DFT results

ordered In0.5Ga0.5P (Fdd2, orthorhombic)
functional: PBE
theoretical band gap: 0.9 eV
experiment: In0.5Ga0.5P (alloy, F-43m): band gap 1.85 eV (direct)

Sr3Fe2O5 (Immm), +0.5% biaxial strain in the (001) plane
functional: PBEsol
density of states within about 0.2 eV of the Fermi level: 0.502 states/eV per atom
spin polarisation near the Fermi level: -70.69 %
largest spin moment on one atom: 2.127 μB
mean in-plane stress, positive in tension: 1.147 GPa
experiment: Sr3Fe2O5 (Immm): ordered moment 2.76 μB (for Fe, at 1.4 K, by neutron diffraction, on a powder)